| Crystal | Space group | System | Theory | Remark | Result | observed |
|---|---|---|---|---|---|---|
| Ta2Ni | No. 139 | - | r²SCAN | - | density 15.09 g/cm³; mean nearest-neighbor separation 2.688 Å; lattice constant a 2.785 Å; length of lattice vector c 11.94 Å; ⟨d_NN⟩ (Ni site, 12-fold coordination) 2.720 Å | - |
| Li2TiF6 | No. 162 | - | r²SCAN | - | density 3.227 g/cm³; mean nearest-neighbor separation 1.908 Å; lattice constant a 4.856 Å; length of lattice vector c 4.429 Å; ⟨d_NN⟩ (Li site, 6-fold coordination) 2.009 Å | a = 4.88, c = 4.55 Å (Li2ZrF6 type, high-pressure phase) |
| Rb2LiRhBr6 | No. 164 | +3% uniaxial strain along [11-20], other dimensions held | GGA-PBEsol | without LO-TO splitting | highest optical phonon frequency at Γ 288 cm-1 | - |
| FePt5 | No. 65 | - | PET-OMat-S (machine-learned potential) | - | frequency of the lowest Γ-point optical mode (negative values denote imaginary frequencies) 89.35 cm-1 | - |
| CsCl-type RhAl | - | - | optPBE-vdW | - | density of states within about 0.2 eV of the Fermi energy 0.341 states/eV per atom; mean carrier speed at the Fermi energy 4.986 10⁵ m/s | - |
| Bi3SbSe3Te3 | R3m | - | r2SCAN+rVV10 | - | formation energy per atom -0.31 eV atom⁻¹ | - |
| NaAcSbH | No. 187 | +1% uniaxial strain along [0001] | rVV10 | - | volume per atom 24.3 Å^3/atom | - |
| CaAl2S4 | No. 166 | - | HSE06+D3(BJ) | - | frequency of the lowest Γ-point optical mode (negative values denote imaginary frequencies) 59.57 cm-1 | - |
| irarsite (IrAsS) | No. 198 | - | r2SCAN+D3(BJ) | - | frequency of the lowest Γ-point optical mode (negative values denote imaginary frequencies) 131.5 cm-1; average ε_∞ 13.71; mean long-wavelength refractive index 3.703; optical anisotropy Δn (n_e − n_o) 0.000 | - |
| AlSiCN | No. 156 | -1.2% biaxial strain in the (0001) plane | DFT-LDA | - | frequency of the lowest Γ-point optical mode (negative values denote imaginary frequencies) 244.2 cm-1; average ε_∞ 5.694; mean long-wavelength refractive index 2.386; optical anisotropy Δn (n_e − n_o) 0.018 | - |
| Fe3Ni2 | I4/mmm | - | DFT-LDA | - | net spin moment 1.64 μB per atom | Fe0.6Ni0.4 (alloy, Fm-3m): saturation moment per atom = 1.673 μB (5 K, SQUID magnetometry) |
| SrCaS2O8 | No. 148 | - | SevenNet-0 (machine-learned potential) | without LO-TO splitting | highest optical phonon frequency at Γ 1117 cm-1 | - |
| NbZrCN | R3m | - | r²SCAN | - | density of states within about 0.2 eV of the Fermi energy 0.332 states/eV per atom; mean carrier speed at the Fermi energy 6.629 10⁵ m/s | - |
| AuInSSe | I212121 | - | r²SCAN | doubtful: this method may have relaxed the cell to another structure than the given one | volume per atom 26.0 Å^3/atom | - |
| HfAuIn | F-43m | - | MS0 | - | theoretical band-gap energy 0.53 eV | - |
| AlPO4 | No. 13 | - | GGA-PBEsol | - | low-frequency dielectric constant 11.7 | AlPO4 (phase not stated): static permittivity = 3 (microwave dielectric ceramic) |
| VRuCoSi3 | R3m | +2% biaxial strain in the (0001) plane, other dimensions held | r²SCAN | - | density of states within about 0.2 eV of the Fermi energy 0.684 states/eV per atom; E(ε) − E(0) 14.57 meV per atom; mean in-plane normal stress in the tension-positive convention 7.818 GPa | - |
| TaVMoRu | No. 99 | +1.5% biaxial strain in the (100) plane | DFT-LDA | - | theoretical band-gap energy 0.00 eV | - |
| Cd2HgS2Te | Imm2 | +3% biaxial strain in the (010) plane | r²SCAN | - | volume per atom 29.4 Å^3/atom | - |
| Sn3S5Se | No. 146 | - | DFT-LDA | - | formation energy per atom -0.50 eV atom⁻¹ | - |
| ZrNb3C4 | Pmmm | - | optB88-vdW | - | density of states within about 0.2 eV of the Fermi energy 0.362 states/eV per atom | - |
| TiSiS4 | No. 141 | - | r2SCAN0 | - | theoretical band-gap energy 2.55 eV | - |
| CaHfSb | No. 129 | - | HSE | without LO-TO splitting | highest optical phonon frequency at Γ 198 cm-1 | - |
| MnPd2PtO6 | No. 65 | +0.75% biaxial strain in the (001) plane | MACE-MPA-0 (machine-learned potential) | - | frequency of the lowest Γ-point optical mode (negative values denote imaginary frequencies) 111.2 cm-1 | - |
| SrLaAg2Ga2 | P-3m1 | - | GGA-PBEsol | - | density of states within about 0.2 eV of the Fermi energy 0.838 states/eV per atom; Voigt–Reuss–Hill shear modulus 18.88 GPa; Young's modulus (Voigt–Reuss–Hill average) 50.00 GPa; C11 98.33 GPa; C12 42.07 GPa; C13 35.96 GPa | - |
| BaMg2InGa | No. 42 | - | r2SCAN+SOC | - | density of states within about 0.4 eV of the Fermi energy 0.514 states/eV per atom | - |
| PtAl3 | P-3m1 | - | optB88-vdW | - | density of states within about 0.2 eV of the Fermi energy 0.345 states/eV per atom; mean carrier speed at the Fermi energy 7.010 10⁵ m/s | - |
| MgCd5Pt4Au2 | No. 139 | - | MS0 | - | formation energy per atom -0.35 eV atom⁻¹ | - |
| TaRuNiAl | No. 216 | - | r2SCAN+rVV10 | - | theoretical band-gap energy 0.00 eV | - |
| CsNaHgF6 | No. 156 | - | PET-MAD-S 1.6 (machine-learned potential) | - | formation energy per atom -1.90 eV atom⁻¹ | - |
| Ti4RuPd | No. 123 | - | PET-MAD-S 1.6 (machine-learned potential) | - | frequency of the lowest Γ-point optical mode (negative values denote imaginary frequencies) 101.5 cm-1 | - |
| Ta4GeSn3 | Cmmm | - | r²SCAN | - | density of states within about 0.2 eV of the Fermi energy 0.520 states/eV per atom | - |